Simulation summary

Within HSE06, Al5As4Bi (#82) is found to have a hole conductivity effective mass (directional harmonic mean) of 0.226 mₑ. The (001) surface of Rb3Mn2Br7 (I4/mmm) (13.6 Å film) was studied in HISS (remark: not the ground state), where its maximum atom-resolved spin moment equals 4.693 μB. Within r2SCAN, ZrTi4Pt3Si8 (Pm) is found to have a DOS near E_F (about ±0.4 eV) of 0.493 states/eV per atom. the (11-20) CsRbLa2O4 surface (#187) (slab thickness = 7.4 Å) was studied in HSEsol, where its E_vac − E_VBM equals 3.46 eV. Within WC, the (010) surface of IrSiTe (P21/c) (12.5 Å film) is found to have a calculated lowest direct bandgap of 0.286 eV. Within HSEsol, a (100)-oriented slab of Fe2Co3Ni2 (ca. 8 Å thick, in the ordered crystal's own setting) is found to have a DOS near E_F (about ±0.2 eV) of 0.359 states/eV per atom, a spin polarization near E_F of -25.32 % and a maximum atom-resolved spin moment of 3.360 μB. Ba2SrPd4Bi3 (#21) was studied in r²SCAN+rVV10, where its DOS near E_F (about ±0.4 eV) equals 0.455 states/eV per atom. Within MS-PBEl, P substituting for O (4-fold site) in SrAuO2 (C2/m) (1 in 12) is found to have a total spin magnetic moment of the cell of 1 μB and a maximum atom-resolved spin moment of 0.295 μB. Within LDA, a neutral Ca-on-La antisite (site 1 of 2) in CaLa2Se4 (P2/m) (28-atom cell, from the pure elements) (remark: doubtful: it includes the strain energy of another functional's geometry) is found to have a defect formation energy of 1.68 eV. Within HSE06, the (101) surface of BaNiAuP (P4/nmm) (7.3 Å film) is found to have a calculated electronic band gap of 0.00 eV. TaNbMo2C2 (#156) was studied in HSE12s, where its DOS near E_F (about ±0.4 eV) equals 0.305 states/eV per atom. Within HSE06, a neutral sulfur-site vacancy (site 2 of 3) in a sheet of TiSnS3Se (simulation box of 36 atoms) is found to have a calculated largest energy gap near the Fermi level of 0.260 eV and a calculated energy gap between occupied and unoccupied states of 0.000 eV. ordered Hg0.5Zn0.5S (#8) was studied in GAM, where its calculated lowest direct bandgap equals 1.011 eV. The (010) surface of Ti2WCo3Ge3 (Amm2) (15.7 Å film) was studied in MACE-MPA-0 (machine-learned potential), where its surface energy equals 2.27 J m⁻². Within r2SCAN, a neutral indium-site vacancy in In2STe2 (#43) (simulation box of 30 atoms) is found to have a total spin magnetic moment of the cell of 1 μB and a maximum atom-resolved spin moment of 0.322 μB. Gallium replacing silicon (site 1 of 3) in GeSi6 (#141) (1.67% Ga doping) was studied in HSE06, where its calculated largest energy gap near the Fermi level equals 0.897 eV and its calculated energy gap between occupied and unoccupied states equals 0.000 eV. PbCuF4 (C2/m) was studied in PBEsol, where its minimum atomic pair distance r_min equals 1.903 Å. Within PET-OMat-S (machine-learned potential), Hf3AuGa3 (#12) is found to have a bulk modulus K of 126 GPa. The (110) surface of TiTaMo2 (Cmcm) (10.3 Å film) was studied in r2SCAN, where its average nearest-neighbour interatomic distance equals 2.619 Å, its film thickness (nucleus to nucleus) equals 8.742 Å and its minimum atomic pair distance r_min equals 2.506 Å. MgHg2Se3 (Imm2) was studied in PBEsol, where its bulk modulus K equals 49 GPa. gamma-GeSe was studied in HSE06, where its calculated largest energy gap near the Fermi level equals 0.279 eV and its calculated energy gap between occupied and unoccupied states equals 0.279 eV. In experiments on GeSe (P63mc), the optical gap is 0.5 eV (nanostructure, doped, 295 K, synchrotron FTIR absorbance). Within LDA, the (10-10) surface of Cs2PtF6 (P-3m1) (10.7 Å film) is found to have a CBM depth below vacuum of 3.05 eV. A neutral indium-site vacancy (site 4 of 6) in In3NP2 (#156) (simulation box of 36 atoms) was studied in r2SCAN, where its average displacement of first-nearest-neighbor atoms away from the defect site equals -0.347 Å and its maximum host-atom displacement Δr_max equals 0.364 Å. Within r2SCAN, antimony replacing germanium in La2Cu2GeSn (#187) (1 in every 4 substituted) is found to have a length of lattice vector a of 4.457 Å, a c lattice constant of 8.368 Å, a mean dopant-site bond length (CN = 3) of 2.699 Å and a volume change per atom of 1.498 %. Tin replacing zirconium (site 2 of 4) in Zr4NbC2N3 (#160) (6.25% Sn doping) was studied in r²SCAN+SOC (remark: doubtful: the cells may differ in a second way, such as a distortion that only some of them made, so their differences needn't come from the stated change), where its DOS near E_F (about ±0.4 eV) equals 0.251 states/eV per atom. A neutral antimony-site vacancy (site 1 of 3) in In6Ga2As5Sb3 (#8) (32-atom cell, μ_i = μ_i(pure element)) was studied in r2SCAN, where its defect formation energy equals 2.32 eV. CrSb3SeS7 (#160) was studied in vdW-DF-C09, where its calculated electronic band gap equals 0.00 eV. Germanium replacing molybdenum in A15 Mo3Al (#223) (1 in every 24 substituted) was studied in r²SCAN+D3(BJ)-ATM, where its DOS near E_F (about ±0.4 eV) equals 0.474 states/eV per atom. the (100) LaCu2GaSn surface (#129) (slab thickness = 4.4 Å) was studied in PBEsol (remark: doubtful: the cells may differ in a second way, such as a distortion that only some of them made, so their differences needn't come from the stated change), where its E_vac − E_F equals 4.12 eV. Cadmium replacing zirconium in t-ZrO2 (1 in every 16 substituted) was studied in r2SCAN, where its length of lattice vector a equals 3.616 Å, its c lattice constant equals 5.227 Å, its mean dopant-site bond length (CN = 4) equals 2.190 Å and its volume change per atom equals 0.805 %. Ti6Ir7Al16 (#225) was studied in vdW-DF-cx, where its DOS near E_F (about ±0.4 eV) equals 0.548 states/eV per atom. the (110) TiPt2CuAl2 surface (#10) (slab thickness = 11.3 Å) was studied in PBEsol, where its E_vac − E_F equals 4.47 eV.